Computed values

CuBaTeF in P4/nmm / hybrid DFT (HSE06) / volume: 23.3 Å³/atom
B4Se5S in P2_1/m / r²SCAN+rVV10 / volume: 23.8 Å³/atom
TlCsH2 in Cmcm / DFT (r2SCAN) / volume: 27.2 Å³/atom
SnLa2Na2Se5 in C2/m / r²SCAN+rVV10 / volume: 27.9 Å³/atom
ReCr3B2 in Pma2 / DFT (r2SCAN) / volume: 10.0 Å³/atom
PtNaRbAs2 in Cmcm / DFT (r2SCAN) / volume: 31.8 Å³/atom
VCoO4 in C2 / r²SCAN+U / volume: 16.0 Å³/atom
Cr2MgLi4H12 in C2/m / DFT (r2SCAN) / volume: 8.9 Å³/atom
Bi2CsF7 in Fm-3m / r²SCAN+rVV10 / volume: 18.5 Å³/atom
CoCsO2 in Pna2_1 / r²SCAN+U / volume: 18.1 Å³/atom
LuY2O4F in C2/m / hybrid DFT (HSE06) / volume: 14.2 Å³/atom
TaPaRb2Se6 in P6_3mc, spin-unpolarized / r²SCAN+rVV10 / volume: 30.9 Å³/atom
LaNa3Br6 in R3 / r²SCAN+rVV10 / volume: 31.5 Å³/atom
Mo3NiB3 in Cmcm / DFT (r2SCAN) / volume: 10.2 Å³/atom
V2LiF7 in P-1 / r²SCAN+rVV10 / volume: 10.5 Å³/atom
AlB2-type yttrium diboride in P6/mmm / DFT (r2SCAN) / volume: 12.1 Å³/atom; vs experiment: volume 11.98 Å³/atom (diffraction)
Ga2Sr3As4 in C2/c / r²SCAN+rVV10 / volume: 26.7 Å³/atom
CsSrBr3 in Imma / HSEsol / volume: 40.0 Å³/atom
MnBaO2Cl in Cmcm / r²SCAN+U / volume: 20.7 Å³/atom
Co2Cs3O5 in P2_12_12_1 / r²SCAN+U / volume: 19.8 Å³/atom
GeP2 in Cmc21 / DFT (r2SCAN) / volume: 23.6 Å³/atom
WLiF4 in Cmmm / r²SCAN+U / volume: 12.1 Å³/atom
PdCuK2Cl6 in Pc / r²SCAN+rVV10 / volume: 24.3 Å³/atom
Mo4Nb3N5 in P-6m2 / DFT (r2SCAN) / volume: 11.4 Å³/atom
GaAuZn2O4 in P3m1 / DFT (r2SCAN) / volume: 12.3 Å³/atom
PbCs2As2 in Ibam / r²SCAN+rVV10 / volume: 40.8 Å³/atom
BaBeO4H4 in P-1 / r²SCAN+rVV10 / volume: 9.7 Å³/atom
Sc2CuLiS4 in P2/m / DFT (r2SCAN) / volume: 17.3 Å³/atom
Hf2ICl5 in Amm2 / DFT (r2SCAN) / volume: 31.4 Å³/atom
MoAgF8 in P4/n / r²SCAN+U / volume: 21.7 Å³/atom
GaInMgO4 in R3m / DFT (r2SCAN) / volume: 11.6 Å³/atom
AlCoLi3 in P4mm / DFT-PBE / volume: 15.6 Å³/atom